Calculated properties

According to PET-OMat-S (machine-learned potential), yuanjiangite (AuSn) has a bulk modulus B0 of 67 GPa.

At the MACE-MPA-0 (machine-learned potential) level, HfAuAg [I4mm, No. 107] shows a lowest optical-branch frequency at the BZ center (negative for an imaginary mode) of 104.3 cm^-1.

At the v2-sregTM level, Pt3Ir2Co5 [P3m1, No. 156] shows a magnetic moment per atom of 1.05 μ_B/atom.

At the SCAN+rVV10 level, Ag2AuIn [P4/mmm, No. 123] shows a volume per atom of 17.8 Å³/atom.

According to DFT (LDA), ScAl6GaN8 [P3m1] has a volume per atom of 10.8 Å³/atom.

At the DFT-HSE06 level, KBaI2Br [P4/mmm, No. 123] (external pressure of 1.5 GPa) shows a calculated E_gap of 3.88 eV.

At the DFT-PBEsol level, TiVO3 [Pm-3m, No. 221] (remark: not the ground state) shows a formation energy of -1.97 eV atom⁻¹.

At the HSE06+D3(BJ) level, CBr3F [Pnma] shows a calculated Eg (direct) of 4.801 eV.

At the OFR2 level, Zr3Au [P4/mmm, No. 123] shows a volume per atom of 21.1 Å³/atom. Measurements on Zr3Au (Pm-3n) find a volume of 20.64 Å³/atom (diffraction).

According to DFT-HSE06, LiAuCl2 [R-3m, No. 166] has a volume per atom of 22.5 Å³/atom.

At the DFT-PBEsol level, CuBS2 [P21, No. 4] shows an electron band mass of 0.74 mₑ.

According to mBEEF, Co3Pt2Si5 [P4/mmm, No. 123] (remark: doubtful: it includes the strain energy of another functional's geometry) has a formation energy of -0.26 eV atom⁻¹.

According to HSE06+D3, W2MoSe6 [P-6m2] (at 0.5 GPa) has a calculated Eg (direct) of 1.798 eV.

At the rev-vdW-DF2 level, HfNbPtS6 [P3m1] (+2% uniaxial strain along [11-20], other dimensions held) shows a N(E) within ~0.2 eV of EF of 0.294 states/eV per atom, an E(ε) − E(0) of 3.590 meV atom⁻¹ and a uniaxial stress σ (positive in tension) of 3.016 GPa.

At the SevenNet-0 (machine-learned potential) level, Mg4ZrAg5 [P4/mmm] shows a formation energy of -0.18 eV atom⁻¹.

At the optB86b-vdW level, ordered Pt2Al2.5In0.5 [Cm, No. 8] shows a N(E) within ~0.2 eV of EF of 0.180 states/eV per atom.

At the r²SCAN-L level, Os4FeGa5 [P4/mmm, No. 123] (+1.6% (110) biaxial strain) shows a N(E) within ~0.2 eV of EF of 0.819 states/eV per atom, an electron spin polarization in an energy window around EF of -19.78 % and a largest on-site spin moment of 1.815 Bohr magnetons.

According to vdW-DF-C09, Au5InS4 [P-1, No. 2] (remark: doubtful: it includes the strain energy of another functional's geometry) has a formation energy of -0.05 eV atom⁻¹.

At the rVV10 level, ordered Mo0.25W0.75S1.75Te0.25 [P3m1, No. 156] (remark: doubtful: the gap is so narrow that the bands may be inverted) shows an electron band mass of 0.46 mₑ.

According to MS1, Mo4AlRuN2 [P-6m2, No. 187] (-1.5% strain applied along the [11-20] axis) has a N(E) within ~0.2 eV of EF of 0.593 states/eV per atom.

According to DFT-r2SCAN, Hg3Zn3Se4Te2 [P3m1, No. 156] has a formation energy of -0.45 eV atom⁻¹.

At the DFT (LDA) level, carbon dioxide [P42/mnm, No. 136] (external pressure of 4 GPa) (remark: without LO-TO splitting) shows a highest phonon wavenumber at q = 0 (without LO–TO splitting) of 2395 cm^-1. When CO2 (alpha-CO2 (cubic), Pa-3) is measured, the highest zone-centre phonon is 2344 cm⁻¹ (film, 65 K, infrared transmission spectroscopy).

At the DFT-PBEsol level, Fe8Ag [I4/mmm, No. 139] (-1.2% (001) biaxial strain) shows a N(E) within ~0.2 eV of EF of 1.000 states/eV per atom, an electron spin polarization in an energy window around EF of -13.04 %, a largest on-site spin moment of 2.430 Bohr magnetons, an E(ε) − E(0) of 1.356 meV atom⁻¹ and a mean in-plane stress (negative in compression) of -1.688 GPa.

At the GLLB-SC level, ordered PbMg0.5Zn1.5S3 [Pm, No. 6] (lattice parameters set to Cd2MgZn3S6 values) (remark: doubtful) shows an electron band mass of 0.22 mₑ.

At the DFT-PBEsol level, PtCuF4 [Immm] (+3% uniaxial strain along [100]) shows a N(E) within ~0.2 eV of EF of 0.519 states/eV per atom, an electron spin polarization in an energy window around EF of -67.20 %, a largest on-site spin moment of 0.443 Bohr magnetons, an E(ε) − E(0) of 1.877 meV atom⁻¹ and a uniaxial stress σ (positive in tension) of 1.431 GPa.

According to DFT-PBEsol, Co9ZnGa2 [P4/mmm, No. 123] (-3% (001) biaxial strain) has a length of lattice vector a of 3.429 Å, a cell length c of 11.08 Å, a theoretical density of 9.371 g/cm^3, an average nearest-neighbour interatomic distance of 2.425 Å, a minimum first-shell coordination distance d_min of Ga of 2.425 Å and a longest center-to-vertex distance in the Ga coordination polyhedron of 2.529 Å.

At the DFT-PBEsol level, KYbBr3 [Pm-3m] (+1.5% biaxial strain in the (111) plane, other dimensions held) (remark: doubtful) shows a directionally averaged hole effective mass (harmonic mean) of 1.335 mₑ.

At the DFT-PBEsol level, La2MnCo3P4 [P-4m2, No. 115] shows a volume per atom of 14.6 Å³/atom.

According to DFT-HSE06, Sr2PtAuGa12 [I4/mmm, No. 139] ((100) in-plane biaxial strain of +3%, no out-of-plane cell relaxation) has a N(E) within ~0.4 eV of EF of 0.259 states/eV per atom, an E(ε) − E(0) of 16.94 meV atom⁻¹ and a mean in-plane stress (negative in compression) of 4.107 GPa.

According to PET-OMat-S (machine-learned potential), CdS [I-4m2] (on the lattice of MnS) (remark: doubtful) has a bulk modulus B0 of 100 GPa. Measurements on unstrained CdS (greenockite, P63mc) find a bulk modulus of 62.7 GPa (single crystal, 298 K, adiabatic).

At the WC level, BeZnSeTe [R3m, No. 160] shows a calculated E_gap of 1.40 eV.

At the WC level, tetragonal cesium superoxide (+1.2% (001) biaxial strain) shows a calculated E_gap of 0.00 eV.